First-principles data

* Ge8SiC in Imm2, +3.38% shear strain between [100] and [010]: r²SCAN+rVV10 (remark: doubtful) density of states N(E) averaged over approximately EF ± 0.2 eV 0.055 states/eV per atom
* MoReS₄ in P6̄m2, hexagonal, under 4 GPa: rev-vdW-DF2 density of states N(E) averaged over approximately EF ± 0.2 eV 0.473 states/eV per atom
* CeAgCuGe₂ in I4̄m2, tetragonal, +0.5% equibiaxial strain in (001): PBEsol calculated band gap 0.0 eV
* ordered W₀.₅Mo₀.₅Se₁.₇₅Te₀.₂₅ in Pm, monoclinic: r²SCAN+D3(BJ) CBM effective mass 0.71 mₑ
* Ti₃Se₂Te₄ in P3m1, trigonal: PBE+D3(BJ) a-axis lattice constant 3.622 angstrom, unit-cell edge length c 18.75 angstrom, density 6.329 g/cm3, avg. NN distance rNN 2.655 angstrom, shortest Te nearest-neighbour distance 2.734 angstrom, largest Te–ligand distance in the first coordination shell 2.773 angstrom
* ordered Ga₀.₅Al₀.₅P in P3m1, trigonal: PBEsol elastic stiffness coefficient c33 180.6 GPa, elastic stiffness coefficient c44 38.59 GPa
* W₂MoO₉ in Cmmm, orthorhombic, -1.5% equibiaxial strain in (010): PBEsol a-axis lattice constant 7.296 angstrom, unit cell dimension b 12.86 angstrom, unit-cell edge length c 3.746 angstrom, density 5.742 g/cm3, avg. NN distance rNN 1.883 angstrom, shortest O nearest-neighbour distance 1.873 angstrom
* Ca₂SiO₄ in P2₁/c, monoclinic, -4.5% strain applied along the [100] axis: PBEsol a-axis lattice constant 5.455 angstrom, unit cell dimension b 8.323 angstrom, unit-cell edge length c 9.189 angstrom, density 3.098 g/cm3, avg. NN distance rNN 1.818 angstrom, shortest Ca nearest-neighbour distance 2.266 angstrom; vs expt.: Ca2SiO4 (P21/c): a = 5.48 Å (X-ray diffraction by Midgley, on the paper's own axes); unstrained Ca2SiO4 (monoclinic (belite), P21/c): density = 3.28 g/cm³